MACE-MPA-0 (machine-learned potential) run on Ba2 O6 Sb1 Ta1 [P4/mmm, no. 123] finished: heat of formation = -2.62 eV atom⁻¹
PBEsol run on beta-silicon nitride finished: heat of formation = -1.17 eV atom⁻¹ [expt.: formation enthalpy = -828 kJ/mol, or -1.226 eV/atom (powder, 298.15 K, fluorine combustion calorimetry)]
PBE run on Ir1 Ni2 Pd1 Si4 [Pm, no. 6] (remark: doubtful: it includes the strain energy of another functional's geometry) finished: heat of formation = -0.53 eV atom⁻¹
PET-MAD-S 1.6 (machine-learned potential) run on Al1 N8 Sc1 Y6 [P2/m, no. 10] finished: heat of formation = -1.85 eV atom⁻¹
PET-OMat-S (machine-learned potential) run on Pd2Ir2GeSi3 [Pm] finished: heat of formation = -0.57 eV atom⁻¹
rev-vdW-DF2 run on kawazulite (Bi2SeTe2) finished: heat of formation = -0.30 eV atom⁻¹ [expt.: formation enthalpy = -101.6 kJ/mol (powder, 298 K, EMF of concentration cells)]
PBE run on GaTaCGe [R3m] finished: heat of formation = 0.26 eV atom⁻¹
PBEsol run on Al4PN3 [P-43m] finished: heat of formation = -0.95 eV atom⁻¹
PBEsol run on Pd1 Si2 Ti1 [Pmc21, no. 26] (remark: doubtful: it includes the strain energy of another functional's geometry) finished: heat of formation = -0.56 eV atom⁻¹
PBEsol run on AuCo2Sn [P-6m2] finished: heat of formation = 0.28 eV atom⁻¹
PET-OMat-S (machine-learned potential) run on Fe5 La1 [P6/mmm, no. 191] finished: heat of formation = 0.06 eV atom⁻¹
PBEsol run on Cs2 F3 I3 Pb2 [Pmm2, no. 25] (remark: doubtful: it includes the strain energy of another functional's geometry) finished: heat of formation = -1.73 eV atom⁻¹
PBEsol run on calcite-type VBO3 [R-3c] finished: heat of formation = -2.39 eV atom⁻¹
SCAN run on Cd2 Zr1 [I4/mmm, no. 139] (remark: doubtful: it includes the strain energy of another functional's geometry) finished: heat of formation = -0.19 eV atom⁻¹
revPBE run on C5 Mo1 Nb2 Zr2 [R-3m, no. 166] finished: heat of formation = -0.61 eV atom⁻¹
PBEsol run on Al1 La2 O6 Sc1 [C2/m, no. 12] (remark: doubtful: it includes the strain energy of another functional's geometry) finished: heat of formation = -3.68 eV atom⁻¹
PBE run on Ba1 Fe2 O6 Sn1 [P4/mmm, no. 123] finished: heat of formation = -1.47 eV atom⁻¹
WC run on cubic boron arsenide [F-43m, no. 216] finished: heat of formation = -0.01 eV atom⁻¹
PBEsol run on ThCu4Al8 [I4/mmm] finished: heat of formation = -0.29 eV atom⁻¹
PBEsol run on marcasite-type ruthenium diphosphide finished: heat of formation = -0.70 eV atom⁻¹
PET-OMat-S (machine-learned potential) run on C1 N1 Nb1 Ta1 [P63mc, no. 186] finished: heat of formation = -0.82 eV atom⁻¹
PET-OMat-S (machine-learned potential) run on MnFe2CoB2 [Cm] finished: heat of formation = -0.30 eV atom⁻¹
PET-OMAD-S+D3(BJ) (machine-learned potential) run on ordered W0.25Mo0.75S2 [Pmm2, no. 25] finished: heat of formation = -1.08 eV atom⁻¹
LAK run on Pb2SnTiO6 [Pmm2] finished: heat of formation = -2.17 eV atom⁻¹